SnGeSeTe [Pmmm], P = 2 GPa by r2SCAN-L => volume 26 Å³/atom
In4Al2NAs5 [P3m1] by PET-OMat-S+D3(BJ) (machine-learned potential) => volume 24 Å³/atom
MgAgP [P4/nmm] by HSE => volume 18 Å³/atom
Al3S4 [C2/m] by PET-OMat-S (machine-learned potential) => volume 18 Å³/atom
ScGe2GaTe5 [P3m1] by optPBE-vdW => volume 29 Å³/atom
wolframite-type scandium orthotantalate, -2.4% uniaxial strain parallel to [010] by PET-MAD-S 1.6 (machine-learned potential) => volume 12 Å³/atom
ZrTi5O8 [Cmmm] by r²SCAN => volume 10 Å³/atom
LiSbO2 [P4/nmm] by r2SCAN+D3(BJ) => volume 13 Å³/atom
CoCuP [F-43m] by DFT-LDA => volume 12 Å³/atom
Ca2PtZn2 [Immm] by GGA-PBEsol => volume 21 Å³/atom
Pt3IrGe4 [C2/m] by MACE-MPA-0 (machine-learned potential) => volume 17 Å³/atom
Cd3Hg5S4Se4 [P3m1] by r²SCAN => volume 28 Å³/atom
BaVAsO6 [P-31c] by GGA-PBEsol => volume 14 Å³/atom
Mo3Au [Pm-3n] by GGA-PBEsol => volume 16 Å³/atom
Mn3Se4 [Fd-3m] by BEEF-vdW => volume 22 Å³/atom
hafnium(IV) telluride [P-3m1] by r²SCAN => volume 32 Å³/atom
La3Pd2Ge4 [C2/m], -0.5% uniaxial strain parallel to [010] by r²SCAN => volume 23 Å³/atom
C3H3BrO2 [Cmc21] by HSE06+D3 => volume 12 Å³/atom; vs lab value: volume = 12.60 Å³/atom (291 K, diffraction)
caesium hexachlorotantalate [F-43m] by r²SCAN => volume 35 Å³/atom
Ti4TaC5 [I4/m], P = 5 GPa by GFN1-xTB (tight binding) => volume 9 Å³/atom
MnRuRhGe [F-43m], under biaxial strain of -1% in the (001) plane by DFT-LDA => volume 13 Å³/atom
CuSnBi [P-43m] by TM => volume 23 Å³/atom
Mg4HfGeO8 [C2/m] by SevenNet-l3i5 (machine-learned potential) => volume 11 Å³/atom
ordered Sn0.625Ge0.375O [P4mm], P4mm ordering, 17% unlike pairs by rev-vdW-DF2 => volume 17 Å³/atom
ordered W0.5Mo0.5S2 [P-6m2] by GFN1-xTB (tight binding) (remark: doubtful: it relaxed to a cell whose proportions differ from the given one's by over 8%) => volume 17 Å³/atom
CuSn [P6/mmm] by r²SCAN => volume 19 Å³/atom; vs lab value: CuSn (P63/mmc): volume = 19.33 Å³/atom (diffraction)
Mg2RhCuO6 [R3], +2% uniaxial strain parallel to [11-20] by GGA-PBEsol => volume 10 Å³/atom
Ag2ZnSnS4 [I-42m], at 4.5 GPa by vdW-DF2 => volume 24 Å³/atom
MoRu2Zn [Fm-3m] by HSE => volume 14 Å³/atom
fcc elemental tantalum by GGA-PBEsol => volume 18 Å³/atom; vs lab value: Ta (P-421m): volume = 18.41 Å³/atom (diffraction)
Cu2MgGeS2Se2 [C2] by r²SCAN => volume 21 Å³/atom
Ca2Ni6Cu3Ag [Imm2], -1.5% uniaxial strain parallel to [001] by r²SCAN => volume 14 Å³/atom